r2SCAN+rVV10 run on zinc blende gallium mononitride finished: volume = 11 Å3/atom [observed: GaN (P63mc): volume 11.52 Å³/atom (diffraction)]
DFT-PBEsol run on ZnGa4 in P4/nbm finished: volume = 18 Å3/atom
DFT-PBEsol run on Pb₃Ti₂SnO₉ in P4/mmm, no. 123 finished: volume = 13 Å3/atom
DFT-PBE run on Sr₂HfSnO₆ in Fm3̄m, no. 225 finished: volume = 14 Å3/atom